crystal & symmetry & functional & mean atomic volume [Å³/atom] & experiment \\
\hline
ErSi$_2$ & P6/mmm, no. 191 & vdW-DF3-opt2 & 18.4 & - \\
Al$_3$Na$_5$F$_{14}$ & P4/mnc, no. 128 & r²SCAN & 11.3 & volume 11.63 Å³/atom (diffraction) \\
AgSbO3 & Fd-3m & AM05 & 13.7 & volume 13.44 Å³/atom (298 K, diffraction) \\
A15 GaV$_3$ & - & rVV10 & 13.8 & - \\
antifluorite Mg2Ge & Fm-3m & SCAN & 21.3 & - \\
GaNb4S8 & F-43m & r2SCAN-L & 19.5 & volume 19.15 Å³/atom (50 K, diffraction) \\
D022 Ni$_3$V & - & MS2 & 10.8 & volume 11.14 Å³/atom (diffraction) \\
YbCl$_2$ & Pbca, no. 61 & BEEF-vdW & 27.0 & volume 25.61 Å³/atom (diffraction) \\
Lu$_5$Ge$_3$ & P6$_3$/mcm, no. 193 & revPBE+D3 & 22.1 & - \\
Co$_3$YB$_2$ & P6/mmm, no. 191 & BLYP & 11.3 & volume 11.11 Å³/atom (diffraction) \\
Pt$_2$B & P6$_3$/mmc, no. 194 & HSE06+D3 & 12.2 & - \\
Heusler Pd2ZrAl & Fm-3m & OFR2 & 16.4 & - \\
hexagonal AlYO$_3$ & - & HSEsol & 11.5 & volume 12.34 Å³/atom (diffraction) \\
CaMgSi & Pnma & HSE06+D3 & 21.5 & volume 22.68 Å³/atom (100 K, diffraction) \\
rock-salt SrSe & Fm$\bar{3}$m, no. 225 & B3LYP & 32.0 & volume 30.23 Å³/atom (diffraction) \\
AlInP$_2$ & I$\bar{4}$2d, no. 122 & HSE06 & 22.9 & - \\
B2 FeTi & - & r2SCAN0 & 14.9 & volume 13.18 Å³/atom (diffraction) \\
Fe$_4$PrP$_{12}$ & Im$\bar{3}$, no. 204 & PBE0 & 13.7 & volume 14.03 Å³/atom (diffraction) \\
monoclinic ZnB12O24H10 & P21/c, no. 14 & revPBE & 9.7 & volume 8.94 Å³/atom (296 K, diffraction) \\
SnTiRh$_2$ & I4/mmm, no. 139 & HSE06 & 15.3 & - \\
IrEuGe$_3$ & I4mm, no. 107 & revPBE+D3 & 19.1 & - \\
Mn7SiO12 & I41/acd & vdW-DF3-opt2 & 10.4 & volume 10.38 Å³/atom (diffraction) \\
β-UO3 & P21 & PBEsol & 15.2 & UO3 (Pm-3m): volume 18.06 Å³/atom (diffraction) \\
Ni$_{12}$LaB$_6$ & Cmc2$_1$, no. 36 & revPBE+D3 & 9.9 & volume 10.37 Å³/atom (diffraction) \\